Computed values

Cd4SSeTe2 (R3m), (11-20) surface, 8.8 Å film by DFT-HSE06 => calculated Eg (direct) 2.182 eV
InAlO3 (Cc) by DFT-PBE => calculated Eg (direct) 2.332 eV
BN (boron nitride) (Fmm2), free-standing 2D crystal, 4 layers by HSE03 => calculated Eg (direct) 5.190 eV [experiment: BN (hexagonal (layered), P63/mmc): smallest direct gap 6.42 eV (film, 300 K, photocurrent excitation spectroscopy)]
K2Pb2PSb (P3m1) by HSE06@PBE (remark: doubtful: the step to a band edge, which was taken from another method's bands, may not hold here) => calculated Eg (direct) 0.525 eV